First-principles data

PBEsol run on PdLa2As in #63, (110) surface plane, 8.1 Å thick film finished: mean density of states in a window of roughly ±0.2 eV centred on E_F = 0.721 states/eV per atom
r²SCAN run on ordered InP0.75Sb0.25, film with its surfaces parallel to the (11-20) planes, t_film ≈ 11 Å, surface ∥ parent {110}_cubic finished: E_vac − E_VBM = 5.0 eV
optB88-vdW run on SiO2 in #182, Au(Si) defect, 1-in-12 replacement (remark: doubtful: it includes the strain energy of another functional's geometry) finished: substitutional energy = 12.7 eV
PBEsol run on Pd4NiIn5 in P4/mmm, (101) surface, 12.6 Å film finished: surface formation energy = 1.4 J/m2
r²SCAN+D3(BJ)-ATM run on VZrHfS6 in #8, two-dimensional structure, 2L finished: maximum atom-resolved spin moment = 1.084 Bohr magnetons
LDA run on Mg4HfSnO8 in F-43m, neutral Li interstitial, 28-atom cell (remark: doubtful) finished: total magnetic moment per cell = 0.000 Bohr magnetons, maximum atom-resolved spin moment = 0.000 Bohr magnetons
DD-r²SCANH run on Sn2TiPb3O9 in #156, V(Sn)^{×} defect (site 1 of 2), 30-site supercell (remark: doubtful: the moment doesn't fit the electron count, so bands are partly filled on this k-mesh) finished: calculated widest band gap in the vicinity of the Fermi level = 1.039 eV, calculated electronic gap between occupied and empty levels = 0.000 eV, total magnetic moment per cell = 2.226 Bohr magnetons, maximum atom-resolved spin moment = 0.677 Bohr magnetons
WC run on SnLi2GeS4 in #8, Ga(Sn) defect, 1-in-4 replacement (remark: doubtful: it includes the strain energy of another functional's geometry) finished: substitutional energy = 0.8 eV
r²SCAN+D3(BJ) run on Sn2ZnCd3O8 in #6, V(Sn)^{×} defect (site 2 of 2), 28-atom simulation cell, with respect to the elemental phases (remark: doubtful: it includes the strain energy of another functional's geometry) finished: E_form = 11.6 eV
HSE03 run on Ni3In in P63/mmc finished: mean density of states in a window of roughly ±0.4 eV centred on E_F = 0.407 states/eV per atom, spin polarization near E_F = -37.27 %, maximum atom-resolved spin moment = 0.671 Bohr magnetons
OFR2 run on IrNb in #51, niobium-site vanadium (site 2 of 2), 1-in-12 replacement finished: mean density of states in a window of roughly ±0.4 eV centred on E_F = 0.876 states/eV per atom
PBEsol run on TiVO4 in Pmma (remark: without LO-TO splitting) finished: ω_max(Γ) = 625 cm-1
PBEsol run on Sn4AuAg11 in #47, mid pair finished: mean density of states in a window of roughly ±0.4 eV centred on E_F = 0.289 states/eV per atom, pair interaction energy (negative = attractive) = -0.017 eV
MGGAC run on WO3 in Pm-3m finished: calculated widest band gap in the vicinity of the Fermi level = 1.098 eV, calculated electronic gap between occupied and empty levels = 1.098 eV; vs experiment: WO3 (P21/c): band gap 2.7 eV
PBEsol run on Ti2HfN2 in #71, (100) surface plane, 7.7 Å thick film finished: surface formation energy = 3.2 J/m2
HSE06 run on delafossite YCuO2 in R-3m, Al substituting for Cu, 1 in 7 finished: unit cell dimension a = 3.540 Å, c-axis lattice parameter = 16.91 Å, average bond length at the dopant site (2 nearest neighbors) = 1.740 Å, ΔV/V (per-atom volumes) = -0.086 %
MACE-MPA-0 (machine-learned potential) run on Al2Ir in #63 finished: formation enthalpy = -0.8 eV per atom
PBEsol+DMFT run on FeRu3Sc4 in #139 finished: largest long-lived d-shell local moment in the paramagnetic state = 1.954 Bohr magnetons, instantaneous d-shell moment (maximum over sites) = 2.334 Bohr magnetons, effective mass enhancement = 2.648
r²SCAN run on L21 Fe2TiSi finished: modulus of rigidity (Hill average) = 171.4 GPa, VRH-averaged elastic modulus E = 418.9 GPa, elastic stiffness constant C11 = 490.5 GPa, elastic stiffness constant C12 = 131.6 GPa, elastic stiffness constant C44 = 166.2 GPa, Hill-averaged Poisson ratio = 0.222
r²SCAN run on Zr3GeO8 in #121, W(Ge) defect, 1-in-4 replacement finished: total magnetic moment per cell = 2 Bohr magnetons
HSE06 run on AlGa3AsSb3 in #25, Mg(Ga) defect (next to 4 Sb), 1-in-12 replacement finished: calculated widest band gap in the vicinity of the Fermi level = 0.660 eV, calculated electronic gap between occupied and empty levels = 0.000 eV
WC run on eta-Ti3N2 in R-3m finished: mean density of states in a window of roughly ±0.4 eV centred on E_F = 0.539 states/eV per atom
HSE12s+SOC run on Ru4RhAl5, (110) film, about 9 Å thick ({310} on the underlying cubic axes), with Pt for the outermost Al finished: work function = 4.6 eV
PBEsol run on GaCuS2 in #43 (remark: doubtful: it relaxed to a cell whose proportions differ from the given one's by over 8%) finished: cell volume per atom = 19 Å3/atom; vs experiment: GaCuS2 (I-42d): volume 18.75 Å³/atom (diffraction)